DFT results

At the r2SCAN+rVV10 level, Ba3Ag2 (space group R-3) (remark: the magnetic order is undecided) shows a maximum magnetic moment on an individual atom of 0.04 μB, a saturation magnetization of 0.02 T and a modulus of the electron spin polarization P(EF) of 9 %.
According to DFT (r2SCAN), PrTb3 (space group P63/mmc) (remark: 4f moments left out; the magnetic order is undecided) has a maximum magnetic moment on an individual atom of 0.21 μB, a saturation magnetization of 0.00 T, a modulus of the electron spin polarization P(EF) of 0.00 % and a lowest energy among non-FM spin configurations, referenced to FM of -4 meV per magnetic atom.
At the DFT (r2SCAN) level, L21 Co2VAl shows a maximum magnetic moment on an individual atom of 1.12 μB, a saturation magnetization of 0.50 T, a modulus of the electron spin polarization P(EF) of 100 % and a lowest energy among non-FM spin configurations, referenced to FM of 98 meV per magnetic atom. In experiments on it, the ordered moment is 0.92 μB (for Co) and the saturation moment per atom is 0.4875 μB.
According to DFT (r2SCAN), ScCoAl (space group Amm2) (remark: the magnetic order is undecided) has a maximum magnetic moment on an individual atom of 1.68 μB, a saturation magnetization of 0.00 T, a modulus of the electron spin polarization P(EF) of 0.00 % and a lowest energy among non-FM spin configurations, referenced to FM of -1 meV per magnetic atom.
According to DFT (r2SCAN), ZnMnSnO4 (space group P4122) has a maximum magnetic moment on an individual atom of 4.11 μB, a saturation magnetization of 0.00 T and a lowest energy among non-FM spin configurations, referenced to FM of -52 meV per magnetic atom.
According to DFT (r2SCAN), Ba3MnNb2O9 (space group P-3m1) has a maximum magnetic moment on an individual atom of 4.17 μB, a saturation magnetization of 0.00 T and a lowest energy among non-FM spin configurations, referenced to FM of -7 meV per magnetic atom. As measured, Ba3MnNb2O9 (P-3m1) has an ordered moment of 4.91 μB (for Mn, 1.5 K, neutron powder diffraction) and a saturation moment per atom of 0.3267 μB (polycrystal, in a saturating field, 1.5 K, dc magnetization up to 35 T).
According to r2SCAN+U, CaFeSi2O6 (space group C2/c) has a maximum magnetic moment on an individual atom of 3.48 μB, a saturation magnetization of 0.00 T and a lowest energy among non-FM spin configurations, referenced to FM of -2 meV per magnetic atom.
According to DFT (r2SCAN), Pr4N3 (space group R-3m) (remark: 4f moments left out) has a maximum magnetic moment on an individual atom of 0.03 μB, a saturation magnetization of 0.03 T and a modulus of the electron spin polarization P(EF) of 34 %.